Calculations on CsCl-type ruthenium aluminide with PBEsol yield an a of 2.976 Å, a calculated density of 8.070 g/cm³, a nearest-neighbor distance averaged over all atoms of 2.577 Å, a d$_{min}$(Al–first shell) of 2.577 Å and a longest Al bond length in the first coordination shell of 2.577 Å. When it is measured, a = 2.992 Å (diffraction) and the density is 7.87 g/cm³ (CsCl type (B2), theoretical density).